Calculated properties

[BLYP] LuCuS2 (space group P3m1): formation energy = -1.49 eV per atom
[DFT (PBEsol)] cubic La3YN (space group #221): density of states within about 0.2 eV of the Fermi level = 1.033 states/eV per atom, shear modulus (Hill average) = 31.81 GPa, Young's modulus (Hill average) = 80.35 GPa, elastic constant C11 = 94.56 GPa, elastic constant C12 = 37.49 GPa, elastic constant C44 = 34.20 GPa
[DFT (PBE)] LaRu2P2 (space group I4/mmm): density of states within about 0.2 eV of the Fermi level = 0.521 states/eV per atom
[optB88-vdW] antifluorite Na2O, [001] axis strained uniaxially by -2%: calculated smallest direct gap = 2.128 eV
[DFT (PBEsol)] α-TiAu: bulk modulus = 162 GPa
[LDA (VWN)] rorisite (CaFCl) (space group #129), pressure: 4 GPa: calculated smallest direct gap = 5.275 eV
[PET-OMAD-S (machine-learned potential)] InGaPAs (space group R3m): shear modulus (Hill average) = 32.88 GPa, Young's modulus (Hill average) = 84.00 GPa, elastic constant C11 = 114.2 GPa, elastic constant C12 = 41.25 GPa, elastic constant C13 = 32.10 GPa, elastic constant C33 = 126.5 GPa
[DFT (PBEsol)] AlB2-type NbB2 (space group P6/mmm) (remark: without LO-TO splitting): highest zone-center phonon frequency = 815 cm⁻¹
[AM05] zinc-blende AlAs (space group #216), [110] axis strained uniaxially by +1.5%: calculated band gap = 1.33 eV [measured: unstrained AlAs (F-43m): band gap = 2.17 eV (300 K, indirect)]
[DFT (PBE)] hexagonal AuAl3 (space group #194): density of states within about 0.2 eV of the Fermi level = 0.447 states/eV per atom
[DFT (PBEsol)] γ-TiAl (space group #123), [110] axis strained uniaxially by -0.8%: mean transverse strain = 0.286 %
[HSE06@PBE] chalcopyrite LiGaTe2, pressure: 2 GPa: calculated smallest direct gap = 2.749 eV [measured: LiGaTe2 (I-42d) at ambient pressure: band gap = 2.41 eV]
[MACE-MPA-0 (machine-learned potential)] TiAlN2 (space group P-4m2): volume = 11.3 Å³ per atom
[MACE-MPA-0 (machine-learned potential)] hexagonal TaC (space group #189): formation energy = -0.14 eV per atom [measured: TaC (phase not stated): formation enthalpy = -144.1 kJ/mol (single crystal, 298.15 K, extrapolated to x = 1 from TaC_x data, oxygen bomb calorimetry)]
[DFT-LDA] O3-NaCoO2 (space group R-3m), +0.5% biaxial strain in the (0001) plane: volume = 8.9 Å³ per atom
[DFT (PBEsol)] trigonal PdAuGaSb (space group #156), using the PdAuSnSb cell parameters: density of states within about 0.2 eV of the Fermi level = 0.466 states/eV per atom, mean Fermi velocity = 6.829 10⁵ m/s, Drude plasma energy (mean over directions) = 5.632 eV, Drude plasma energy (in the basal plane) = 5.954 eV, Drude plasma energy (along c) = 4.924 eV, resistivity times mean free path, ρλ (mean over directions) = 12.22 10⁻¹⁶ Ω m²